Nb2Pt2Se5Te3 [P3m1] / rVV10 / density of states within about 0.4 eV of the Fermi level: 0.504 states/eV per atom / shear modulus (Hill average): 22.69 GPa / Young's modulus (Hill average): 57.40 GPa / elastic constant C11: 114.5 GPa / elastic constant C12: 33.65 GPa / elastic constant C13: 26.14 GPa
KAgBa2Sb2 [P-6m2] / r2SCAN+SOC / density of states within about 0.4 eV of the Fermi level: 0.240 states/eV per atom
Ti3W3Al2C4 [P3m1], +0.8% strain applied along the [0001] axis / DFT-PBEsol / density of states within about 0.4 eV of the Fermi level: 0.384 states/eV per atom / energy relative to the unstrained cell: 0.719 meV/atom / uniaxial stress, positive in tension: 2.505 GPa
Nb2WReS8 [Pmm2], Pmm2 order with 0% unlike pairs / DFT-HSE06 / density of states within about 0.4 eV of the Fermi level: 0.343 states/eV per atom
Y6As2SbBi3 [C2/m], -1.5% strain applied along the [100] axis / DFT-PBEsol / density of states within about 0.4 eV of the Fermi level: 0.183 states/eV per atom / energy relative to the unstrained cell: 2.817 meV/atom / uniaxial stress, positive in tension: -2.088 GPa
HfTa2W8 [C2/m] / DFT-r2SCAN / density of states within about 0.4 eV of the Fermi level: 0.502 states/eV per atom
YAl5As5Se [P1] / r2SCAN+SOC / density of states within about 0.4 eV of the Fermi level: 0.153 states/eV per atom
Hf3Ta4N7 [C2/m] / DFT-HSE06 / density of states within about 0.4 eV of the Fermi level: 0.185 states/eV per atom
MoRu5CoAl5 [I-4m2] / DFT-PBEsol / density of states within about 0.4 eV of the Fermi level: 0.506 states/eV per atom
NbW2MoS8 [P3m1], -2.4% strain applied along the [1-100] axis / DFT-HSE06 / density of states within about 0.4 eV of the Fermi level: 0.167 states/eV per atom
Ca4Co3Ir3Pb2 [R-3m], +3% biaxial (0001) strain at constant perpendicular cell length / DFT-PBEsol / density of states within about 0.4 eV of the Fermi level: 1.038 states/eV per atom / spin polarisation near the Fermi level: -37.16 % / largest spin moment on one atom: 1.316 μB / energy relative to the unstrained cell: 23.70 meV/atom / mean in-plane stress, positive in tension: 6.433 GPa
MnPbSb2O8 [Cmmm], on the lattice of MnSnSb2O8 / optB88-vdW / density of states within about 0.4 eV of the Fermi level: 0.213 states/eV per atom / spin polarisation near the Fermi level: 48.49 % / largest spin moment on one atom: 4.049 μB
Fe2B [I4/mcm], spins parallel / DFT-PBEsol / density of states within about 0.4 eV of the Fermi level: 0.864 states/eV per atom / spin polarisation near the Fermi level: -5.02 % / largest spin moment on one atom: 1.686 μB; vs measured: Fe2B (tetragonal CuAl2-type, I4/mcm): ordered moment 1.9 μB (for Fe)
rutile VO2 [P42/mnm] / HLE17 / density of states within about 0.4 eV of the Fermi level: 0.441 states/eV per atom / spin polarisation near the Fermi level: 100 % / largest spin moment on one atom: 1.303 μB
Cd3Zn8 [C2/m] / DFT-HSE06 / density of states within about 0.4 eV of the Fermi level: 0.263 states/eV per atom
RuCrSb2 [Pmc21], all spins aligned parallel / OFR2 / density of states within about 0.4 eV of the Fermi level: 0.491 states/eV per atom / spin polarisation near the Fermi level: -9.69 % / largest spin moment on one atom: 2.954 μB